[DFT-HSE06] HfNbVTiO8 (Pmmm, no. 47): calculated band gap = 0.00 eV
[DFT-HSE06] CsRbH2 (R-3m): calculated band gap = 3.34 eV
[DFT-PBE] TiAl3-type Pd3In, (100) face, 6.1 Å film: calculated band gap = 0.00 eV
[rev-vdW-DF2] InAlPSb (R3m), (11-20) surface, 10.5 Å film: calculated band gap = 0.33 eV
[DFT-PBE] LiP5 (Pna2_1, no. 33), (100) face, 10.5 Å film: calculated band gap = 0.63 eV
[DFT-PBE] thortveitite-type Lu2Si2O7, (110) face, 15.9 Å film: calculated band gap = 4.14 eV [measured: bulk Lu2Si2O7 (C2/m): optical gap = 7.15 eV (10 K, exciton peak in synchrotron VUV luminescence excitation)]
[HSE06@PBE] wurtzite ZnS (P63mc), (11-20) surface, 7.7 Å film: calculated band gap = 3.87 eV [measured: bulk ZnS (2H, P63mc): band gap = 3.91 eV (2 K, gap at Gamma)]
[DFT-HSE06] ordered Hf0.5Zr0.25Ti0.25O2 (P2, no. 3): calculated band gap = 4.51 eV
[DFT-PBE] LaCl3, (0001) film, about 9 Å thick, with I for the outermost Cl: calculated band gap = 2.20 eV
[DFT-r2SCAN] Co (Fm-3m), (111) surface, 12.2 Å film: calculated band gap = 0.00 eV [measured: bulk Co (A1, Fm-3m): band gap = 0 eV (metallic, no gap)]
[HSE06@PBE] Bi2Sb2SeTe5 (Pm), sheet, 1 layer: calculated band gap = 1.20 eV
[vdW-DF-cx] BiSbBr6 (C2, no. 5): calculated band gap = 2.29 eV
[PBEsol+U] SrCaPbTiO6 (I-4, no. 82): calculated band gap = 1.87 eV
[DFT-PBE] MoCo2B4 (Immm, no. 71), (001) face, 6.2 Å film: calculated band gap = 0.00 eV
[DFT-r2SCAN] LiInS2, (11-20)-cut slab, about 8 Å thick (on the ordered crystal's own axes): calculated band gap = 2.97 eV
[DFT (LDA)] GaAlNAs (P3m1, no. 156), (11-20) face, 5.3 Å film: calculated band gap = 0.75 eV